HSE06 (on a learned potential's structures, which DFT didn't relax again where its forces were small, with any size correction from that potential's own relaxations, and in HSE06's lattice) gives orthorhombic GaLaO₃ (remark: here with no correction for the supercell's size) a copper interstitial migration energy along the most favorable pathway (HSE06) of 0.447 eV.

r2SCAN+rVV10 gives Ga3SbTe3 in Cm a compression modulus of 36 GPa.

r2SCAN+rVV10 predicts that the AlMg₂AgTe₄(102) surface in I4̄2m has a valence band maximum below the vacuum level of 5.6 eV.

r2SCAN predicts that Y₄TeS₂ in R3̄m has an elongation of the equilibrium crystal habit of 1.12, a flatness of the Wulff construction of 1, a mean surface energy of the equilibrium morphology of 0.657 J m-2 and a formation energy of a 5 nm nanoparticle of -1.570 eV per atom.

r2SCAN gives the Sc₅Te₈(201̄) surface in C2/m a work function Φ of 4.6 eV.

r2SCAN predicts that orthorhombic IrSrO₃ has a compression modulus of 189 GPa. When it is measured, the bulk modulus is 187.1 GPa.

r2SCAN gives RhInO₃ in P2₁/c a ΔH_f of -1.4 eV per atom.

r2SCAN+rVV10 predicts that Ni2InSbO6 in R3 has a shear modulus μ of 82 GPa and a Young's modulus (Y) of 216 GPa.

r2SCAN gives GaMn₃V₂ in P3̄m1 a maximum atomic magnetic moment μ_max of 3.11 Bohr magnetons, a volume magnetization μ_0M of 0.63 T and a spin polarization ratio at the Fermi energy (absolute value) of 4 %.

HSE06 predicts that columbite-type V₂MgO₆ has a computed energy gap of 3.7 eV.

r2SCAN gives Ti5C3Se2 in R-3m a shear modulus μ of 134 GPa and a Young's modulus (Y) of 325 GPa.

r2SCAN+U gives FeO in C2/c a crystal density of 5.79 g/cc and an energy relative to competing phases of 10 meV per atom. Measurements on FeO (Fm-3m) find a density of 5.86 g/cm³ (298 K).

r2SCAN predicts that Pd₃Mn₂ in I4/mmm has a magnetization M of 0.0 μB per atom.

r2SCAN gives Al₄FeLa in Pmma an average energy of a set of vacancies of 1.55 eV.

r2SCAN predicts that Zr16SiAs15 in Im-3m has an average volume per atom of 20 A^3/atom.

r2SCAN predicts that hexagonal La₂O₃ has a computed smallest direct band-gap energy E_g,dir of 4.35 eV. In the lab, La2O3 (C-form, Ia-3) shows an optical gap of 5.6 eV (film, onset of strong absorption, UV absorption edge).

r2SCAN+rVV10 gives the TaThGe₂(103) surface in Pnma a work function Φ of 4.0 eV.

PBEsol gives Cr₂La₃N₆ in I4/mmm a shear modulus μ of 83 GPa and a Young's modulus (Y) of 216 GPa.

r2SCAN gives Be₄RuMn in F4̄3m a magnetization M of 0.5 μB per atom.

r2SCAN+U predicts that FeBi₃O₆ in Cmc2₁ has a ΔH_f of -1.4 eV per atom.

r2SCAN predicts that AlV₅C₂ in Immm has a crystal density of 5.55 g/cc, an energy relative to competing phases of 90 meV per atom, a cohesive energy per atom of 5.71 eV per atom and a D(E_F) of 0.47 per eV per atom.

r2SCAN predicts that Ba3Rh(CN)3 in P63/m has a compression modulus of 52 GPa.

HSE06 predicts that MgNiO2 in P4/mmm has a magnetization M of 0.0 μB per atom.

r2SCAN gives Mo₂O₃ in R3̄c an elongation of the equilibrium crystal habit of 1.09, a flatness of the Wulff construction of 1, a surface area fraction of the dominant form on the equilibrium crystal shape of 51 %, a mean surface energy of the equilibrium morphology of 2.04 J m-2, a formation energy of a 5 nm nanoparticle of -1.702 eV per atom and an ECS sphericity of 0.939.